Computed values

Pt3CuAl2 (P3m1, no. 156), +3.6% biaxial strain parallel to (0001) | PET-MAD-S 1.6 (machine-learned potential) | volume 15.4 Å³/atom
ordered Mg0.8Zn0.2Se (R3m, no. 160) | hybrid DFT (HSE06) | Θ_D (elastic) 259.7 K
Cr7Al2 (P-3m1) | hybrid DFT (HSE06) | calculated electronic band gap 0.00 eV
PtAl4Sn (P4/mmm, no. 123), cell parameters taken from PtAl4Ge | DFT (r2SCAN) | density of states N(E) averaged over approximately E_F ± 0.2 eV 0.194 states/eV per atom | ħω_p (directional average) 4.054 eV | Drude plasma frequency for light polarized in the basal plane 4.059 eV | ħω_p,c 4.045 eV | product of resistivity and electron mean free path, averaged over directions 26.45 10⁻¹⁶ Ω m² | ρ_0λ within the basal plane 26.44 10⁻¹⁶ Ω m²
ordered ScP0.25Sb0.75 (Cmmm, no. 65) | DFT (r2SCAN) | density of states N(E) averaged over approximately E_F ± 0.2 eV 0.142 states/eV per atom | isotropic shear modulus μ (Hill approximation) 45.09 GPa | Young's modulus E in the Hill approximation 113.1 GPa | Poisson's ratio ν_H in the Hill approximation 0.254 | polycrystalline P-wave velocity 5.213 km s⁻¹ | isotropic aggregate V_S 2.994 km s⁻¹
BaIrRhB2 (I-4m2, no. 119) | PET-OMat-S (machine-learned potential) | volume 18.1 Å³/atom
Hf2PtNiGe2 (R3m, no. 160) | MACE-MPA-0 (machine-learned potential) | lowest optical phonon frequency at Γ (imaginary shown as negative) 78.49 1/cm
Sn3S5Te (P3m1), on the lattice of Zr3S5Te | rVV10 | density of states N(E) averaged over approximately E_F ± 0.2 eV 0.272 states/eV per atom
Cs3TaTe2Po2 (Fmm2, no. 42) | r2SCAN+rVV10 | heat of formation -0.87 eV per atom
AuGeTe4 (C2/m, no. 12), (010) plane strained biaxially by +2.4%, remaining dimensions unchanged | DFT (r2SCAN) | density of states N(E) averaged over approximately E_F ± 0.2 eV 0.486 states/eV per atom | strain energy E_s 7.260 meV/atom | mean in-plane stress (negative in compression) 1.496 GPa
RhCuGa2 (I-4m2) | DFT (PBEsol) | density of states N(E) averaged over approximately E_F ± 0.2 eV 0.243 states/eV per atom | average band velocity magnitude at E_F 7.861 10⁵ m/s | isotropic shear modulus μ (Hill approximation) 55.73 GPa | Young's modulus E in the Hill approximation 150.5 GPa | C11 227.1 GPa | C12 193.2 GPa
indium(III) sulfide (C2/m, no. 12), cell parameters taken from Sn2S3 | r2SCAN+rVV10 (remark: without LO-TO splitting) | maximum zone-center phonon frequency (no LO-TO splitting) 288 1/cm [lab value: unstrained In2S3 (beta, I41/amd): highest zone-centre phonon = 368 cm⁻¹ (300 K, Raman)]
SrBi2O6 (P-31m, no. 162), +4.5% biaxial strain parallel to (10-10) | PET-MAD-S 1.6 (machine-learned potential) | strain energy E_s 24.20 meV/atom | mean in-plane stress (negative in compression) 4.905 GPa
Y6InSnC2 (Fm-3m, no. 225) | DFT (PBEsol) | density of states N(E) averaged over approximately E_F ± 0.2 eV 0.307 states/eV per atom | isotropic shear modulus μ (Hill approximation) 69.00 GPa | Young's modulus E in the Hill approximation 163.7 GPa | C11 193.1 GPa | C12 33.81 GPa | C44 62.69 GPa
In2Ga3P3Se3 (Pmm2, no. 25) | SCAN+rVV10 | electron effective mass 0.13 mₑ
PtAl3 (P-3m1, no. 164), cell parameters taken from CuAl3 | optB88-vdW | calculated electronic band gap 0.00 eV
Si5CGe4 (R3m), -3% uniaxial strain along [0001] | DFT (PBEsol) | density of states N(E) averaged over approximately E_F ± 0.2 eV 0.094 states/eV per atom | strain energy E_s 10.47 meV/atom | σ_uniaxial (tensile > 0) -5.867 GPa
Mg3Co2Cu (Cmmm, no. 65) | PET-OMat-S (machine-learned potential) | heat of formation 0.10 eV per atom
Ga2Al2As3Sb (Amm2, no. 38) | DFT (PBEsol) | heat of formation -0.28 eV per atom
TaVSi2As2 (P4mm, no. 99) | DFT (PBEsol) | C33 340.5 GPa | C44 94.10 GPa | Poisson's ratio ν_H in the Hill approximation 0.226 | polycrystalline P-wave velocity 6.228 km s⁻¹ | isotropic aggregate V_S 3.704 km s⁻¹ | Θ_D (elastic) 496.1 K
LaScCN2O2 (P3m1) | DFT (PBEsol) | bulk modulus K 119 GPa
InSbS3 (C2/m, no. 12) | DFT (LDA) (remark: doubtful: it includes the strain energy of another functional's geometry) | heat of formation -0.44 eV per atom
Li2MgZnN2 (R3m) | rMS-RPBEl | volume 10.2 Å³/atom
Sc4Ga3Si5 (Cm, no. 8) | PET-OMat-S (machine-learned potential) | lowest optical phonon frequency at Γ (imaginary shown as negative) 74.85 1/cm